Computed values

r2SCAN+rVV10 gives V5ZnC2 (Immm) (remark: doubtful: it includes the strain energy of another functional's geometry) a formation enthalpy of -0.42 eV per atom.

As measured, AgAlO2 (P63/mmc) has a volume of 11.09 Å³/atom (diffraction). PBEsol gives AgAlO2 (I-42d) a mean atomic volume of 12.6 Å³ per atom.

r2SCAN+D3(BJ) gives alpha-KrF2 (I4/mmm) (at p = 0.5 GPa) a me* of 1.04 m_0.

HSE06 predicts that SrAu3Ni2 (P6/mmm) has a calculated band-gap energy of 0.00 eV.